* tetragonal AgInSe$_{2}$ (space group P4/nmm), (100) surface, t$_{film}$ = 5.9 Å: DFT-PBEsol average DOS within approximately ±0.2 eV of the Fermi level 0.576 states/eV per atom
* β-NaFeO2-type MgSiN$_{2}$, (100) surface, t$_{film}$ = 13.2 Å: DFT-r2SCAN computed minimum direct band gap 2.791 eV; vs expt.: MgSiN2 (Pna21): smallest direct gap 6.35 eV (film, optical transmittance)
* orthorhombic B$_{4}$AlSb$_{5}$ (space group Imm2): DFT-PBE atomic volume 20.5 Å³ per atom
* orthorhombic ordered In$_{0.8}$Ga$_{0.2}$P (space group Imm2): PET-MAD-S 1.6 (machine-learned potential) K$_{0}$ 66 GPa
* AlBN$_{2}$, thin (11$\bar{2}$0)-oriented layer, film thickness ~8 Å, {110}-oriented with respect to the parent cubic axes: PBEsol0 electron affinity χ 1.77 eV
* cubic Ba$_{2}$ZrTaO$_{6}$ (space group Fm$\bar{3}$m): DFT-PBE formation enthalpy -3.07 eV per atom
* triclinic SbI$_{3}$Cl$_{8}$ (space group P$\bar{1}$): PBE+D3(BJ) atomic volume 31.7 Å³ per atom; vs expt.: volume 31.29 Å³/atom (diffraction)
* tetragonal LaOBiS$_{2}$, isolated sheet, 1 layer thick: r2SCAN+D3(BJ) valence band maximum below the vacuum level 5.28 eV
* Ca3Ag3As2P (space group P-6): DFT-PBEsol modulus of rigidity (Hill average) 44.09 GPa, VRH Young's modulus 110.1 GPa, highest phonon frequency at q = 0 for the cell used in the calculation 255.5 1/cm, ΔH$_{mix}$ relative to CaAgP (P$\bar{6}$2m) and CaAgAs (P$\bar{6}$2m) 0.540 meV atom⁻¹, Hill-averaged Poisson ratio 0.249, speed of sound (longitudinal, polycrystalline) 4.794 km/s
* rhombohedral LaBi$_{2}$FeO$_{6}$ (space group R3), substitutional lead impurity at the bismuth site (6-fold site), sublattice concentration 1/8: DFT-PBEsol (remark: doubtful) computed E$_{LUMO}$ − E$_{HOMO}$ 0.000 eV
* ZrTiSi2O8 (space group P1): DFT-PBE mean interatomic distance between zirconium and its 4 nearest neighbouring atoms 1.948 Å
* hexagonal ZrMoP$_{2}$ (space group P$\bar{6}$m2): DFT-PBEsol (remark: doubtful) average DOS within approximately ±0.2 eV of the Fermi level 0.190 states/eV per atom